DFT results

rhombohedral Al2 As5 In3 (space group R3m), biaxial ε∥ = -1%, (0001) plane by DFT-PBEsol -> mean atomic volume 25.6 A^3/atom
trigonal titanium disulfide (space group P-3m1), biaxial ε∥ = +3%, (0001) plane by r2SCAN+rVV10 -> mean atomic volume 20.1 A^3/atom; vs lab value: unstrained TiS2 (P-3m1): volume 19.14 Å³/atom (diffraction)
orthorhombic Os1 Pt2 (space group Immm) by PET-OMat-S (machine-learned potential) -> mean atomic volume 15.1 A^3/atom
Zr3Ti5Si8 (space group Pmm2), at 2 GPa by DFT-r2SCAN -> mean atomic volume 15.8 A^3/atom
PdInSn2 (space group P-3m1), -2.4% biaxial strain in the (10-10) plane by DFT-PBEsol -> mean atomic volume 23.1 A^3/atom
monoclinic Fe1 Li1 O4 Ti1 (space group C2) by DFT-PBE -> mean atomic volume 10.3 A^3/atom
hexagonal Pb1 Te2 Zn1 (space group P6_3mc) by DFT (LDA) -> mean atomic volume 31.9 A^3/atom
orthorhombic Co2 Ru1 (space group Amm2) by MS2 (remark: doubtful: the cell isn't fully relaxed) -> mean atomic volume 12.0 A^3/atom
orthorhombic Ge1 O4 Ti1 (space group Cmmm) by MACE-MPA-0+D3(BJ) (machine-learned potential) -> mean atomic volume 10.0 A^3/atom
rhombohedral C1 N1 Zr2 (space group R-3m), ε_[11-20] = -0.75%, uniaxial by DFT-PBEsol -> mean atomic volume 12.2 A^3/atom
orthorhombic Ta1 W3 (space group Cmmm) by DFT-PBE -> mean atomic volume 16.6 A^3/atom
monoclinic Ga1 In4 N6 Sc1 (space group Cm) by DFT-r2SCAN -> mean atomic volume 14.7 A^3/atom